Task: estimate the r2SCAN+SOC result for Zr₂VMo₂ (#166).
Answer: E_form 0.11 eV per atom

Task: estimate the HISS result for SnPb5S2Se4 (C2/m) (remark: doubtful: it includes the strain energy of another functional's geometry).
Answer: energy of mixing ΔE_mix (reference states: Pb₃SSe₂ and Sn₃SSe₂, both in space group Immm) 8.944 meV per atom

Q: What does PBEsol give for Ni₂CuAl₃ (#65)?
A: The bulk modulus is 160 GPa.

Task: estimate the MACE-MPA-0 (machine-learned potential) result for LuAg₂GaS₄ (#82).
Answer: E_form -0.84 eV per atom

Task: estimate the HISS result for HfNi2Si2 (I4/mmm) (on the lattice of TiNi2Si2).
Answer: theoretical band-gap energy 0.00 eV

Task: estimate the r2SCAN result for HfZrB₄ (#71).
Answer: E_form -1.07 eV per atom

Q: What does PET-OMat-S (machine-learned potential) give for SrEuPt2Ge6 (Amm2)?
A: The mean atomic volume is 20.8 Å3/atom.

Q: What does PBEsol give for CaPdF₆ (#225) ((111) biaxial strain, ε = +1%)?
A: The lowest ω_opt(Γ) (< 0 if imaginary) is -47.81 cm-1, the one-third of the trace of the high-frequency dielectric tensor is 2.353, the direction-averaged n(0) is 1.534 and the optical birefringence (extraordinary minus ordinary) is -0.005.

Q: What does CHGNet 0.3.0 (machine-learned potential) give for YNbO₄ (#13) (-2.4% [100] uniaxial strain)?
A: The mean atomic volume is 12.6 Å3/atom.
Experimentally, unstrained YNbO4 (C2/c) has a volume of 12.36 Å³/atom (diffraction).

Q: What does PET-OMat-S (machine-learned potential) give for CoCu₂In₂ (#156) (under 8 GPa pressure)?
A: The lowest ω_opt(Γ) (< 0 if imaginary) is 115.5 cm-1.

Q: What does r2SCAN give for Ga4Al2N5Sb (P3m1)?
A: The mean density of states in a window of roughly ±0.4 eV centred on E_F is 0.089 states/eV per atom.

Task: estimate the r2SCAN+SOC result for Sn₅Pb₃Si₂ (#8) (at the lattice parameters of Sn₅Ge₃Si₂).
Answer: mean density of states in a window of roughly ±0.2 eV centred on E_F 0.068 states/eV per atom

Q: What does HSE06 give for Hf₂Si (#140) ((001) biaxial strain, ε = +2.4%)?
A: The mean atomic volume is 19.3 Å3/atom.

Task: estimate the HSE06 result for MgZnC₂N₄ (#166) (2/2 SL).
Answer: theoretical band-gap energy 3.92 eV

Task: estimate the PBEsol result for Ga4PAsSb2 (Pmm2) (remark: without LO-TO splitting).
Answer: ω_max(Γ) 323 cm-1

Q: What does HSE06 give for VMnGa (#107)?
A: The E_form is 0.30 eV per atom.

Task: estimate the r2SCAN result for Pd₃Si₂ (#166) ((0001) biaxial strain, ε = -2.4%) (remark: without LO-TO splitting).
Answer: ω_max(Γ) 392 cm-1

Task: estimate the r2SCAN+D3(BJ)-ATM result for NaHCl2 (Pnnm).
Answer: mean atomic volume 20.2 Å3/atom

Q: What does HSE06 give for Ga4PAs3 (Pmm2)?
A: The mean atomic volume is 22.2 Å3/atom.

Task: estimate the MACE-MPA-0 (machine-learned potential) result for Ba₂SrRuO₆ (#148) (remark: not the ground state).
Answer: lowest ω_opt(Γ) (< 0 if imaginary) 48.04 cm-1

Task: estimate the r2SCAN result for Rb₂AuCuSe₂ (#12) (-2% [001] uniaxial strain).
Answer: maximum distance from Rb to its first-shell neighbors 3.692 Å and strain averaged over the two transverse directions 0.557 %

Q: What does PBEsol give for AlB2P2Sb (P3m1)?
A: The E_form is 0.01 eV per atom.

Task: estimate the rev-vdW-DF2 result for VRu2 (Immm) (+0.8% biaxial strain in the (100) plane).
Answer: mean density of states in a window of roughly ±0.2 eV centred on E_F 1.385 states/eV per atom and mean magnitude of the group velocity on the Fermi surface 3.274 10⁵ m/s

Q: What does MS0 give for AgYTe₂ (#160) (remark: doubtful)?
A: The average electron effective mass is 2.54 m0.

Task: estimate the PET-MAD-S 1.6 (machine-learned potential) result for Rb₂NaInI₄ (#10).
Answer: mean atomic volume 43.4 Å3/atom

Q: What does PBEsol give for CsLiTe (#129)?
A: The elastic Debye temperature θ_D is 152.8 K.

Task: estimate the HSE06 result for In2C3N6 (C2/m) (+1.5% uniaxial strain along [100]).
Answer: mean atomic volume 11.7 Å3/atom

Q: What does SevenNet-l3i5 (machine-learned potential) give for CoBi₂O₆ (#162) (+1.6% [0001] uniaxial strain)?
A: The lowest ω_opt(Γ) (< 0 if imaginary) is 40.82 cm-1.

Q: What does PBEsol give for Cs₃Au₃P₂ (#166) (remark: doubtful)?
A: The one-third of the trace of the high-frequency dielectric tensor is 7.462 and the direction-averaged n(0) is 2.732.

Task: estimate the N12 result for LiScSn₂O₆ (#146) (+1.2% [0001] uniaxial strain).
Answer: mean atomic volume 11.4 Å3/atom

Q: What does HSE06+D3(BJ) give for In₃GaSe₂S₂ (#160) (+3% [112̄0] uniaxial strain)?
A: The theoretical band-gap energy is 1.26 eV.

Q: What does r2SCAN+rVV10 give for TlCu3S2 (C2/m)?
A: The mean atomic volume is 17.5 Å3/atom.